Simulation summary

| Crystal | Space group | System | Method | Remark | Theoretical energy band gap [eV] | measured |
|---|---|---|---|---|---|---|
| Cu2Hf3Zr | Cm | - | PBEsol | - | 0.00 | - |
| quartz-type germanium oxide | - | (0001) surface, 7.7 Å film | LDA | - | 2.51 | bulk GeO2 (hexagonal, quartz type, P3121): band gap = 6.6 eV |
| ordered Zr0.5Ti0.5S2 | P2_1/m | - | PBE | - | 0.62 | - |
| F1 Nb1 Sb1 | R3m | (11-20) surface, 7.6 Å film | PBE | - | 0.00 | - |
| ordered ZnS0.5Se0.5 | P3m1 | - | PBE | - | 1.56 | - |
| cesium tin sulfide (Cs4SnS4) | P-43m | - | PBE+D3(BJ) | - | 2.41 | - |
| Al5GaN6 | P31m | - | PBEsol+D3 | - | 3.70 | - |
| scandium indium aluminum nitride (ScInAlN3) | P3m1 | - | PW91 | - | 1.65 | - |
| Sn3ZnO4 | Cmmm | - | r2SCAN | - | 0.00 | - |
| 1T-hafnium(IV) selenide | P-3m1 | ultrathin sheet, 1 layer | PBE0@PBE | - | 1.99 | bulk HfSe2 (P-3m1): band gap = 1.1 eV |
| Ge5STe4 | Cm | (010) surface, 4.1 Å film | LDA | - | 0.47 | - |
| 3R-Nb2CS2 | - | ultrathin sheet, 3 layers | r²SCAN+D3(BJ) | - | 0.00 | bulk Nb2CS2 (MXene): band gap = 0 eV (a metal, no gap) |
| wurtzite cadmium(II) oxide | - | - | r2SCAN | - | 0.18 | CdO (Fm-3m): optical gap = 2.1 eV (mostly optical values, may exceed electronic gap) |
| BaSnF4 | P4/nmm | - | HSE06@PBE | - | 4.47 | - |
| FeAsCl | Pmn21 | (010) surface, 17.2 Å film | PBEsol | doubtful: the gap is so narrow that the bands may be crossed or inverted | 0.14 | - |
| Cu2O (dicopper oxide) | Pn-3m | (111) surface, 9.8 Å film | HSE06 | - | 1.89 | bulk Cu2O (Pn-3m): band gap = 2.1 eV (direct) |
| Ge1 O8 Si2 Sn1 | Pm | - | HSE06+D3(BJ)-ATM | - | 3.85 | - |
| yttrium scandium indium nitride (Y2ScInN4) | P4mm | (110) surface, 4.7 Å film | SCAN | - | 1.13 | - |
| Ga2 In1 S1 Se2 | - | ultrathin sheet | PBE+D3(BJ) | - | 1.80 | - |
| ordered MgS0.5Se0.5 | R-3m | (11-20) surface, 7.5 Å film | PBEsol | - | 1.50 | - |
| Cd2SiO4 (cadmium orthosilicate) | Pbam | (010) surface, 14.6 Å film | HSE06+D4 | - | 1.92 | - |
| CoNiB2 | Pmn21 | - | LDA | - | 0.00 | - |
| monoclinic cobalt monogermanide | - | (110) surface, 3.6 Å film | RPBE | - | 0.00 | bulk CoGe (P213): band gap = 0 eV (metallic, no gap) |
| intermetallic FePdNi | Imm2 | (010) surface, 7.0 Å film | PBEsol | - | 0.00 | - |